## orthorhombic Ca₂BiSbSe₄F₂ (Imma)
SevenNet-l3i5+D3(BJ) (machine-learned potential) results
compression modulus: 58 GPa

## Fe3Ni (R-3m), (0001) surface, 4.0 Å film
r2SCAN+rVV10 results
calculated energy band gap: 0.00 eV

## rhombohedral Cd₂Zn₅S₅Se₂ (R3m), neutral interstitial oxygen atom (Oᵢ), 42-atom cell, from the pure elements
HSE results
remark: doubtful: it includes the strain energy of another functional's geometry
energy of formation: 0.59 eV

## monoclinic Hf₂ZrSnS₈ (C2/m), sheet, 2 layers
HSE12 results
calculated min. direct gap: 2.404 eV
hole effective mass (harmonic mean over directions): 0.383 m0

## orthorhombic Ag₂ZnSnS₂Te₂ (Fmm2), neutral silver-on-tellurium antisite (Ag_Te), 32-atom cell, from the pure elements
r2SCAN+rVV10 results
energy of formation: 1.58 eV

## Ti3In2 (R-3m), (10-11) surface, 3.9 Å film
GGA-PBEsol results
avg. NN distance rNN: 2.779 Å
vertical distance between the film's topmost and bottommost nuclei: 2.920 Å
shortest interatomic distance d_min: 2.761 Å

## tetragonal RuGa (P4/mmm), neutral gallium vacancy defect (v_Ga), under -1.5% of biaxial strain in the (001) plane, 32-atom cell
GGA-PBEsol results
average outward displacement of the defect's nearest neighbors: -0.008 Å
largest displacement magnitude among host-lattice atoms: 0.055 Å

## SrNiGe2 (R-3m)
LDA results
calculated energy band gap: 0.00 eV

## Mg2PtSn (P4/mmm)
GGA-PBEsol results
remark: doubtful
DOS within ~0.2 eV of EF: 0.325 states/eV per atom

## chalcopyrite MgSiAs2 (I-42d), Cl substituting for As, 5% Cl
LDA results
calculated largest gap near EF: 0.914 eV
calculated E_LUMO − E_HOMO: 0.914 eV
lab value: undoped MgSiAs2 (I-42d): band gap 1.83 eV

## tetragonal Hf₃MoRu₂ (P4/mmm)
MACE-MPA-0 (machine-learned potential) results
compression modulus: 189 GPa

## hexagonal Mg₃RuPd₂In₃ (P6̄2m)
GGA-PBEsol results
ΘD (elastic): 276.7 K

## GaAlAsSb (Pmm2), (010) surface, 10.5 Å film
LDA results
remark: doubtful: it includes the strain energy of another functional's geometry
specific surface energy: 0.73 J/m²

## monoclinic Sc₂PtRh₇In₆ (Pm)
HSEsol results
remark: doubtful: it includes the strain energy of another functional's geometry
energy relative to the composition-weighted average of ScRh₄In₃ and ScPt₄In₃ in their R3̄m forms: 7.886 meV atom⁻¹

## cubic Nb₆MnRh (Pm3̄), iridium on the rhodium site (Ir_Rh), 1 in 4
MS-B86bl results
remark: doubtful: it includes the strain energy of another functional's geometry
energy of substitution: -0.64 eV

## tetragonal Zr₁₂In₃Ga (P4/mmm), neutral zirconium-on-indium antisite (Zr_In) (site 1 of 2), 32-atom cell, from the pure elements
HSE results
remark: doubtful: it includes the strain energy of another functional's geometry
energy of formation: 1.71 eV

## rhombohedral MgHg₃ZnTe₅ (112̄0) (R3m), 4.5 Å film
HSE results
valence band maximum below the vacuum level: 5.69 eV

## triclinic Y₂Sc₂Ag₃Hg₅ (P1)
GGA-PBEsol results
DOS within ~0.4 eV of EF: 0.628 states/eV per atom

## monoclinic MgSiPAs (010) (Cc), 12.4 Å film
HISS results
valence band maximum below the vacuum level: 6.03 eV

## rhombohedral Ba₃Ta₂O₈ (R3̄m)
HSE results
calculated largest gap near EF: 6.063 eV
calculated E_LUMO − E_HOMO: 6.063 eV

## tetragonal Y₂Au₃Zn₄Al (P4̄m2), nickel on the zinc site (Ni_Zn) (site 3 of 3), 1 in 16
HSE results
remark: doubtful: it includes the strain energy of another functional's geometry
energy of substitution: -0.01 eV

## orthorhombic Ca₂PtPdSn₄ (Amm2), gold on the palladium site (Au_Pd), 1 in 4
optB88-vdW results
remark: doubtful: it includes the strain energy of another functional's geometry
energy of substitution: 0.70 eV

## cubic Ti₆IrPd (Pm3̄), neutral palladium vacancy defect (v_Pd), 32-atom cell
HSE12s results
DOS within ~0.4 eV of EF: 0.998 states/eV per atom

## cubic Pu₄As₃P (Pm3̄m)
HSE results
remark: doubtful: it includes the strain energy of another functional's geometry
energy relative to the composition-weighted average of PuAs and PuP in their Fm3̄m forms: -42.18 meV atom⁻¹

## LiAgF2 (P4/mmm)
PET-MAD-S 1.6 (machine-learned potential) results
average volume per atom: 13.1 Å³/atom

## Rh2MoWO10 (Pmm2)
AM05 results
remark: doubtful: it includes the strain energy of another functional's geometry
energy relative to the composition-weighted average of RhMoO₅ and RhWO₅ in their Pmma forms: -1.116 meV atom⁻¹

## orthorhombic cesium zirconate (Cmcm), neutral oxygen self-interstitial (Oᵢ), 36-atom cell
revPBE0 results
calculated largest gap near EF: 6.214 eV
calculated E_LUMO − E_HOMO: 6.214 eV

## triclinic In₂Al₄As₃Sb₃ (P1), phosphorus on the arsenic site (P_As) (next to 3 Al and 1 In), 1 in 6
r²SCAN results
cell parameter a: 4.269 Å
b: 7.404 Å
lattice parameter c: 11.30 Å
⟨dNN⟩ (dopant site, 4-fold coordination): 2.503 Å
lattice volume change on a per-atom basis: -0.898 %

## tetragonal CeFe₂P₂ (I4/mmm)
r²SCAN results
cell parameter a: 3.786 Å
lattice parameter c: 10.24 Å
volumetric mass density: 7.098 g/cm^3
avg. NN distance rNN: 2.355 Å
shortest interatomic distance d_min: 2.179 Å

## tetragonal Sc₃Zr (110) (P4/mmm), 11.3 Å film
GGA-PBEsol results
DOS within ~0.2 eV of EF: 1.823 states/eV per atom

## tetragonal SrPd₂GeP (I4mm), platinum on the palladium site (Pt_Pd), 1 in 10
HSE results
energy of substitution: 0.01 eV

## monoclinic Li₈Pb₃ (C2/m)
OFR2 results
DOS within ~0.4 eV of EF: 0.240 states/eV per atom